Computed values

At the r2SCAN meta-GGA level, the (100) surface of CuAuLa2 (space group Pmn2_1) (film 9.3 angstroms in thickness) shows a surface energy of 1.0 J m-2. According to optB88-vdW, KLiNb2O6 (space group R3) has a computed VBM–CBM gap of 3.9 eV. At the r2SCAN meta-GGA level, the neutral gallium vacancy (site 3 of 3) in Ga4Pd3PtSr2 (space group P-4m2) (30-atom supercell, elemental reference states) shows a ΔEf of 1.7 eV. According to r2SCAN+D3(BJ)-ATM, a neutral silicon antisite on the carbon site (site 4 of 6) in Ge5Si3C6 (space group P1) (supercell of 28 atoms) has a DOS within ~0.4 eV of EF of 0.095 states/eV per atom. According to rev-vdW-DF2, a sheet of In2Sb4Te9 (space group Cm) (2 layers) (remark: doubtful) has a valence band maximum below the vacuum level of 5.2 eV. At the vdW-DF3-opt2 level, the (101) surface of Al4Sc5La (space group P4/mmm) (film 13.2 angstroms in thickness) shows a DOS within ~0.2 eV of EF of 0.934 states/eV per atom. According to HISS, Sn6GeSi3 (space group P1) has a DOS within ~0.4 eV of EF of 0.073 states/eV per atom. According to HLE17, the (010) surface of MoCaBa2O6 (space group C2/m) (film 11.7 angstroms in thickness) has an electron affinity (EA) of 4.2 eV. According to HSE06 hybrid DFT, Mo2WO6 (space group P4_2/mnm) (remark: doubtful: it includes the strain energy of another functional's geometry) has a formation energy per atom of -1.8 eV atom⁻¹. When bulk Bi2S3 (orthorhombic, Pnma) is measured, the band gap is 1.3 eV. According to DFT-LDA, the (0001) surface of Bi2S3 (space group R-3c) (film 9.3 angstroms in thickness) has a computed VBM–CBM gap of 1.0 eV. According to HSE06 hybrid DFT, the (110) surface of Al2AgMn (space group P4/mmm) (film 9.8 angstroms in thickness) (remark: doubtful) has a DOS within ~0.2 eV of EF of 0.292 states/eV per atom and a spin polarization P close to the Fermi level of -21.97 %. According to r2SCAN meta-GGA, Te substituting for As (site 1 of 4) in Ga8As5Sb3 (space group Pmm2) (1 in 10) has a computed E_LUMO − E_HOMO of 0.000 eV. At the PET-OMat-S (machine-learned potential) level, the (101) surface of Ga5YLa4 (space group P4/mmm) (film 3.6 angstroms in thickness) shows a surface energy of 0.9 J m-2. At the HSE06 hybrid DFT level, MnTiS4 (space group P2/m) shows a maximum local spin moment of 3.351 Bohr magnetons. According to DFT (PBEsol), a tungsten substitutional on molybdenum (site 2 of 4) in Mo7Ta (space group R-3m) (1 in every 28 substituted) has a DOS within ~0.4 eV of EF of 0.530 states/eV per atom. According to SOGGA, a two-dimensional crystal of Ti2TaHfSe8 (space group C2/m) (1L) (remark: doubtful) has a work function Φ of 5.0 eV. At the DFT (PBEsol) level, C substituting for N in Co4N (space group Pm-3m) (1 in 8) shows a DOS within ~0.4 eV of EF of 1.224 states/eV per atom, a spin polarization P close to the Fermi level of -68.56 %, a net magnetic moment of the simulation cell (spin only) of 48.99 Bohr magnetons and a maximum local spin moment of 1.939 Bohr magnetons. According to DFT (PBEsol), the (101) surface of MnV2Ti2 (space group I4/mmm) (film 11.8 angstroms in thickness) has a surface energy of 2.6 J m-2. According to r2SCAN meta-GGA, a bromine substitutional on oxygen (5-fold site) in Ir2Ba4O9 (space group P-3m1) (1 in every 18 substituted) has an a of 5.883 Å, a lattice parameter c of 8.324 Å, a mean nearest-neighbor distance dNN of the dopant site of 2.543 Å and a relative change in mean atomic volume of 3.920 %. According to HSE06 hybrid DFT, a cobalt substitutional on molybdenum in MoTaN (space group P4/nmm) (1 in every 8 substituted) has a DOS within ~0.4 eV of EF of 0.253 states/eV per atom, a spin polarization P close to the Fermi level of 6.50 %, a net magnetic moment of the simulation cell (spin only) of 2.45 Bohr magnetons and a maximum local spin moment of 2.025 Bohr magnetons. According to HSE06 hybrid DFT, the (010) surface of Ca2SiO4 (space group C2/c) (film 11.0 angstroms in thickness) has a surface energy of 0.6 J m-2. At the DFT (PBEsol) level, Co substituting for Al (next to 6 Al and 8 Ru) in Ru2Al3 (space group I4/mmm) (1 in 15) shows a DOS within ~0.4 eV of EF of 0.440 states/eV per atom, a spin polarization P close to the Fermi level of -19.47 %, a net magnetic moment of the simulation cell (spin only) of 0.981 Bohr magnetons and a maximum local spin moment of 1.074 Bohr magnetons. According to r2SCAN meta-GGA, the neutral oxygen vacancy (site 2 of 4) in Sn2PbCaO6 (space group Amm2) (30-atom supercell, elemental reference states) has a ΔEf of 3.6 eV. According to HSE12, the (11-20) surface of MoMnP2 (space group P6_3/mmc) (film 4.8 angstroms in thickness) has a computed VBM–CBM gap of 0.0 eV. At the HSE06 hybrid DFT level, the (001) surface of In2Al (space group C2/c) (11.1 Å film) shows a work function Φ of 4.0 eV. At the DFT-LDA level, the neutral oxygen vacancy (next to 2 Ru and 1 W) in RuWO4 (space group Cmmm) (24-atom supercell, elemental reference states) (remark: doubtful: it includes the strain energy of another functional's geometry) shows a ΔEf of 5.1 eV. At the DFT (PBEsol) level, Mg5SrP4 (space group P-3m1) shows a computed lowest direct bandgap of 1.825 eV. According to MS0, a two-dimensional crystal of YHBrI (space group P-3m1) (1L) has a hole effective mass mh* harmonically averaged over directions of 1.915 m0. At the PET-OMat-S (machine-learned potential) level, the neutral silver vacancy in AgPdPtMg (space group Pmmm) (32-atom supercell, elemental reference states) shows a ΔEf of 1.3 eV. At the r2SCAN+rVV10 level, a two-dimensional crystal of Sn2CaBr6 (space group C2/m) (1L) shows a hole effective mass mh* harmonically averaged over directions of 1.899 m0. At the DFT (PBEsol) level, P substituting for O (site 7 of 8) in Ca2Ru3O8 (space group P1) (1 in 16) (remark: doubtful) shows an energy of substitution of 3.1 eV. According to r2SCAN+D3(BJ), an arsenic substitutional on nitrogen (site 3 of 4) in Al2InN2P (space group Cm) (1 in every 12 substituted) has an energy of substitution of 1.7 eV.